Within PET-OMat-S (machine-learned potential), AgY2Ge2 [P4/mbm] is found to have a compression modulus of 79 GPa.

tetragonal RuCuAl2 [No. 123] was studied in DFT-PBEsol, where its formation enthalpy equals -0.51 eV/atom.

Within LAK, tetragonal YAu2P2 [No. 139] (on the lattice of YNi2P2) is found to have a DOS near EF (about ±0.2 eV) of 0.345 states/eV per atom.

Within PET-MAD-S 1.6+D3(BJ) (machine-learned potential), Bi2Sb2STe5 [Pm] (+4.5% uniaxial strain along [100]) is found to have a volume of 32.7 Å³ per atom.

hexagonal chromium disilicide was studied in GW (G0W0 from PBE), where its theoretical lowest direct bandgap equals 0.640 eV. When it is measured, the smallest direct gap is 0.67 eV (optical absorption).

Within DFT-PBEsol, hexagonal RbSr2AsI2 [No. 187] is found to have an orientationally averaged effective hole mass (harmonic average) of 0.753 m_0, a modulus of rigidity (Hill average) of 13.13 GPa, an aggregate Young's modulus Y (VRH) of 33.18 GPa, a C11 of 39.44 GPa and a C12 of 18.21 GPa.

Within DFT (LDA), cubic perovskite BTO (-0.8% biaxial strain in the (001) plane) is found to have a volume of 12.1 Å³ per atom. When unstrained BaTiO3 (Pm-3m) is measured, the volume is 12.87 Å³/atom (diffraction).

Within DFT (LDA), rhombohedral InB3Sb4 [No. 160] is found to have a frequency of the lowest Γ-point optical mode (negative values denote imaginary frequencies) of 13.73 cm⁻¹.

Within DFT-PBE, a two-dimensional structure of InSb3Te6 (remark: doubtful) is found to have an IP of 5.11 eV.

CaIrO3-type gallium(III) oxide [No. 63] was studied in DFT-PBEsol, where its formation enthalpy equals -1.69 eV/atom. When Ga2O3 (C2/m) is measured, the formation enthalpy is -259.9 kcal/mol (298 K).

Within DFT-PBEsol, monoclinic InGaO3 [No. 8] (-0.8% biaxial strain in the (010) plane) is found to have a longest center-to-vertex distance in the In coordination polyhedron of 2.200 Å and a strain along the (010) plane normal of 0.529 %.

Within GW (G0W0 from PBE), trigonal ordered Sn0.5Si0.5C [No. 156] (-0.75% biaxial strain in the (0001) plane) is found to have a theoretical lowest direct bandgap of 3.072 eV.

Within DFT-r2SCAN, monoclinic TiSn3S4Se4 [No. 12] (+3% biaxial strain in the (010) plane, other dimensions held) is found to have a mean distance to the closest neighbouring atom of 2.581 Å, a shortest center-to-vertex distance in the S coordination polyhedron of 2.473 Å and a longest center-to-vertex distance in the S coordination polyhedron of 2.623 Å.

cubic MgPbPt6O8 [No. 200] was studied in MACE-MPA-0 (machine-learned potential) (remark: without LO-TO splitting), where its highest Γ-point phonon frequency equals 526 cm⁻¹.

A two-dimensional structure of GeSb2Se2Te2 (+0.75% uniaxial strain along a shortest lattice vector) was studied in DFT (LDA) (remark: doubtful), where its EA equals 5.84 eV.

hexagonal tungsten disulfide [No. 194] (+0.75% uniaxial strain along [1-100]) was studied in PBE+D3(BJ), where its avg. transverse strain εT equals -0.126 %.

Within PET-MAD-S 1.6 (machine-learned potential), tetragonal LaFeSi [No. 129] (at 10 GPa) is found to have a volume of 17.0 Å³ per atom.

tetragonal Pb3ZrTi2O9 [No. 123] was studied in DFT-r2SCAN, where its formation enthalpy equals -2.60 eV/atom.

Within DFT-r2SCAN, monoclinic Na3LiNi4F12 [No. 6] is found to have a maximum site-projected spin moment of 1.740 μB.

Within DFT (LDA), cubic MnPb [No. 198] is found to have a total magnetic moment per atom of 1.69 Bohr magnetons per atom.

Within SevenNet-0 (machine-learned potential), PX-phase PTO is found to have a volume of 15.4 Å³ per atom. In the lab, PbTiO3 (I4/m) shows a volume of 14.65 Å³/atom (293 K, diffraction).

Within DFT-PBE, TiWAl6 [P4/mmm] (-1.6% biaxial strain in the (001) plane) is found to have an a-axis lattice constant of 3.759 Å, a c of 8.516 Å, a theoretical density of 5.432 g/cc, a mean distance to the closest neighbouring atom of 2.658 Å, a shortest center-to-vertex distance in the Ti coordination polyhedron of 2.658 Å and a longest center-to-vertex distance in the Ti coordination polyhedron of 2.833 Å.

tetragonal KSn2Cl5 [No. 140] was studied in DFT-r2SCAN (remark: doubtful), where its me* equals 0.50 m_0.

Within DFT (LDA), orthorhombic ordered Na0.25Cs0.75H [No. 47] is found to have a volume of 25.1 Å³ per atom.